When Rb₂C₂O₅ (P-1) is calculated with r2SCAN, the magnetic moment is 0.00 μB per atom.
When ZrCl2 (phase not stated) is measured, the formation enthalpy is -502 kJ/mol (298.15 K). When ZrCl₂ (P-3m1) is calculated with r²SCAN+D4, the formation energy per atom is -1.88 eV/atom.
When Fe₂Se₃ (Imm2) is calculated with r2SCAN, the formation energy per atom is -0.31 eV/atom.
Experiment gives SnPtMgLi (F-43m) a volume of 16.36 Å³/atom (diffraction). We ran r2SCAN on SnPtMgLi (F-43m) and found that its volume is 16.7 Å3/atom.
We ran HSE06 on ZrScLiO₄ (Pnma) and found that its theoretical direct gap Eg^dir is 5.55 eV.
We ran HSEsol on CdCN₂ (R-3m) and found that its formation energy per atom is 0.06 eV/atom.
We ran PBE on ErVB4 (Cmmm) and found that its formation energy per atom is -0.73 eV/atom.
In the lab, LaAuIn (P-62m) shows a volume of 24.79 Å³/atom (diffraction). When LaAuIn (P-62m) is calculated with r2SCAN, the volume is 25.4 Å3/atom.